First-principles data

rock-salt yttrium monosulfide | GGA-PBEsol | average volume per atom 20.3 Å³ per atom; vs experiment: volume = 20.65 Å³/atom (diffraction)
epsilon-titanium hydride [I4/mmm], sheared by +1.12% between the [001] and [110] axes | PET-OMAD-S (machine-learned potential) | lowest zone-center optical phonon frequency (negative if imaginary) 1152 1/cm